ordered Hf0.75Ti0.25C (Cmmm) / HSE06 (remark: without LO-TO splitting) / maximum zone-center phonon frequency (no LO-TO splitting) 757 1/cm
K2MgH3F (Immm), biaxially strained by +1% in the (001) plane / r2SCAN+D3(BJ) / static k value 6.8
CsRb2As (Fm-3m) / PET-OMAD-S (machine-learned potential) / bulk modulus B 14 GPa
KCuH2 (C2/m), +3% uniaxial deformation along [001] / PBEsol / maximum first-shell bond length around hydrogen 1.699 Å / average transverse strain -0.285 %
Hg3SeTe2 (Imm2) / PBEsol / ΔEf -0.16 eV atom⁻¹
WC-type tungsten mononitride, [0001]–[1-100] shear strain: +0.75% / optB86b-vdW / DOS within ~0.2 eV of EF 0.511 states/eV per atom / average electron speed at the Fermi level 7.109 10⁵ m/s / energy relative to the unstrained structure 0.214 meV per atom / shear stress σs 0.926 GPa
Rb2AuCuSe2 (C2/m), +1% uniaxial deformation along [001] / PBEsol / volume per atom 33.7 Å³/atom
Zn2Al2O5 (Ima2) / PBEsol / ΔEf -2.26 eV atom⁻¹
CsK2Rb2F5 (C2/m), [001] axis strained by -3%, remaining dimensions unchanged / revPBE0 / theoretical smallest direct gap 8.928 eV
HgCd5S4Te2 (R3) / PBEsol / lowest optical-branch frequency at the BZ center (negative for an imaginary mode) 30.11 1/cm
KLiO (Cmce), [100]–[010] shear strain: +2.25% / r2SCAN+D3(BJ) / static k value 8.9
AlW2C2 (Immm) / r2SCAN / ΔEf 0.13 eV atom⁻¹
HfS2 (hafnium(IV) sulfide) (R-3m), P = 1.5 GPa / rev-vdW-DF2 / theoretical VBM–CBM gap 0.63 eV; vs measured: HfS2 (P-3m1) at ambient pressure: band gap 1.9 eV
LaAgPt2Al2 (Cccm) / PET-OMAD-S (machine-learned potential) / lowest optical-branch frequency at the BZ center (negative for an imaginary mode) -34.69 1/cm
Zr2In (I4/mmm) / PBEsol / orientation-averaged ρλ product 10.26 10⁻¹⁶ Ω m² / basal-plane ρλ 8.917 10⁻¹⁶ Ω m² / ρλ along the c-axis 14.70 10⁻¹⁶ Ω m² / νH 0.338 / polycrystalline P-wave velocity 4.444 km s⁻¹ / polycrystalline transverse sound velocity 2.199 km s⁻¹
SnSe2O6 (P21/c), +2.4% biaxial (100) strain at constant perpendicular cell length / SevenNet-l3i5 (machine-learned potential) / energy relative to the unstrained structure 4.819 meV per atom / half-trace of the in-plane stress tensor (compression negative) 1.930 GPa
TaSiP (P4/nmm) / LDA / DOS within ~0.2 eV of EF 0.229 states/eV per atom
SiGe (P-6m2), +1% biaxial strain in the (0001) plane, other dimensions held / OFR2 / energy relative to the unstrained structure 1.926 meV per atom / half-trace of the in-plane stress tensor (compression negative) 2.158 GPa
AgBrCl (P21/m), [010] axis strained by +2%, remaining dimensions unchanged / rev-vdW-DF2 / DOS within ~0.2 eV of EF 0.745 states/eV per atom
Ni2GeO6 (C2/m) / r2SCAN+rVV10 / ΔEf -1.19 eV atom⁻¹
Mg2HfTiN4 (P2/m), +0.5% uniaxial deformation along [001] / PBEsol / energy relative to the unstrained structure 0.316 meV per atom / σ (uniaxial, tension positive) 2.139 GPa
NaLuO2 (P63/mmc), P = 2 GPa / DSH / theoretical smallest direct gap 7.253 eV
Pd3S2 (R32) / HISS / volume per atom 17.0 Å³/atom
CaPbSeO6 (P312) / HISS+SOC / single-crystal elastic constant C33 118.5 GPa / single-crystal elastic constant C44 41.74 GPa / νH 0.296 / polycrystalline P-wave velocity 5.475 km s⁻¹ / polycrystalline transverse sound velocity 2.946 km s⁻¹ / θD from elastic constants 417.8 K
W3IrPt2 (P4/mmm) / HSE06 (remark: doubtful: it includes the strain energy of another functional's geometry) / ΔEf -0.25 eV atom⁻¹
Ru3Zn (I4/mmm) / r2SCAN / DOS within ~0.2 eV of EF 1.034 states/eV per atom / average electron speed at the Fermi level 4.027 10⁵ m/s / Drude ħω_p (rms average over x, y and z) 6.111 eV / unscreened plasma energy in the basal plane 6.994 eV / orientation-averaged ρλ product 6.375 10⁻¹⁶ Ω m² / basal-plane ρλ 4.888 10⁻¹⁶ Ω m²
WRuCoNi (Pmmm), +3% biaxial strain in the (001) plane / PBEsol / lowest optical-branch frequency at the BZ center (negative for an imaginary mode) 72.48 1/cm
CaLaZnTaO6 (Cm) / HSE06 / volume per atom 12.5 Å³/atom
ordered PbS0.8Se0.2 (C2/m) / r2SCAN / lowest optical-branch frequency at the BZ center (negative for an imaginary mode) 29.61 1/cm
Sn3Ge4C (P3m1), P = 6 GPa / GFN1-xTB (tight binding) (remark: without LO-TO splitting) / maximum zone-center phonon frequency (no LO-TO splitting) 685 1/cm
ZnSe (zinc monoselenide) / LDA / volume per atom 21.5 Å³/atom; vs measured: volume 22.55 Å³/atom (diffraction)
Tl3BiTe4 (I4/mmm) / PET-OMat-S (machine-learned potential) / ΔEf -0.21 eV atom⁻¹